Simulation summary

formula  symmetry  case  functional  remark  result  experiment
rhombohedral LAO  -  -1.2% uniaxial strain parallel to [1-100]  DFT-PBEsol  -  softest optical mode frequency at q = 0 (negative if unstable) 48.43 1/cm; mean κ_lat (T = 300 K) 9.121 W/mK; average κL at 300 K (isotopically pure) 9.129 W/mK  unstrained LaAlO3 (R-3c): thermal conductivity 9 W/(m K) (295 K)
Sr2HfSe4  I4/mmm, no. 139  -  MACE-MPA-0 (machine-learned potential)  -  polycrystalline shear modulus in the Voigt-Reuss-Hill approximation 21.51 GPa; isotropic Young's modulus in the Voigt–Reuss–Hill (VRH) scheme 56.79 GPa; elastic constant C11 101.6 GPa; elastic constant C12 20.82 GPa; elastic constant C13 33.59 GPa; elastic constant C33 93.75 GPa  -
KNa2TlBrCl3  Pm, no. 6  biaxially strained by +1.5% in the (001) plane  SevenNet-0 (machine-learned potential)  -  softest optical mode frequency at q = 0 (negative if unstable) 41.92 1/cm  -
Ba2CaWO6 (barium calcium tungstate)  C2/m, no. 12  -2% uniaxial strain parallel to [001]  DFT (LDA)  -  E_strained − E_unstrained 3.231 meV per atom; uniaxial stress σ (positive in tension) -3.518 GPa  -
ScAgSSe  R3m  -  DFT-PBEsol  -  calculated direct gap Eg,dir 1.602 eV  -
Sc2InYN4  Cmmm, no. 65  -  PBEsol on HSE06 bands + SOC  -  isotropically averaged electron mobility μe at 300 K 222.7 cm²/Vs  -
Ca3MgCuAg  I4/mmm  -  BEEF-vdW  -  ΔEf -0.16 eV atom⁻¹  -
SnSi3  P3m1, no. 156  P = 1 GPa  DFT-r2SCAN  -  relative change in volume ΔV/V0 -1.258 %  -
V4GaSn  P4/mmm, no. 123  -  DFT-r2SCAN  -  density of states within about 0.2 eV of the Fermi energy 0.601 states/eV per atom  -
V2Ru3Zn  P4/mmm, no. 123  -  DFT-HSE06  -  softest optical mode frequency at q = 0 (negative if unstable) 119.4 1/cm  -
CrS  P63/mmc  on the lattice of CrSe  BEEF-vdW  -  softest optical mode frequency at q = 0 (negative if unstable) 90.16 1/cm  -
TaZrB4  P6/mmm  -  DFT-PBEsol  -  B0 284 GPa  -
Ga2Al2N3P  Cm  -  SOGGA  -  ΔEf -0.61 eV atom⁻¹  -
LaPdSb  F-43m  -  DFT-r2SCAN  -  softest optical mode frequency at q = 0 (negative if unstable) 101.7 1/cm; mean κ_lat (T = 300 K) 1.652 W/mK; average κL at 300 K (isotopically pure) 1.660 W/mK  -
Li2TeIBr5  Cm  -  PET-OMat-S+D3(BJ) (machine-learned potential)  without LO-TO splitting  highest phonon wavenumber at q = 0 (without LO–TO splitting) 276 1/cm  -
GaAl2BAs4  R3m  -  DFT-HSE06  -  V/N 20.6 Å³ per atom  -
V2TaSn  Cmcm  -  BEEF-vdW  -  density of states within about 0.2 eV of the Fermi energy 0.897 states/eV per atom  -
MnZnGe  P4/nmm  -  SevenNet-0 (machine-learned potential)  not the ground state  softest optical mode frequency at q = 0 (negative if unstable) 72.18 1/cm  -
WMo3SSe7  P3m1  -  PET-OMAD-S+D3(BJ) (machine-learned potential)  -  V/N 18.4 Å³ per atom  -
Sc2InGaN4  P3m1, no. 156  +0.8% uniaxial strain parallel to [0001]  evGW0@r²SCAN  -  calculated electronic band gap 2.51 eV  -
Bi3O4Cl  P4/mmm, no. 123  -  DFT-r2SCAN  -  total (electronic + ionic) dielectric constant 38.2  -
Ag2HfCl2Br4  C2/m  -  DFT (LDA)  doubtful: it includes the strain energy of another functional's geometry  ΔEf -1.18 eV atom⁻¹  -
Ba2CaTe3  P-3m1, no. 164  -  DFT (LDA)  -  calculated direct gap Eg,dir 1.790 eV  -
Ni2Cu3  P-3m1  -  DFT-r2SCAN  without LO-TO splitting  highest phonon wavenumber at q = 0 (without LO–TO splitting) 301 1/cm  -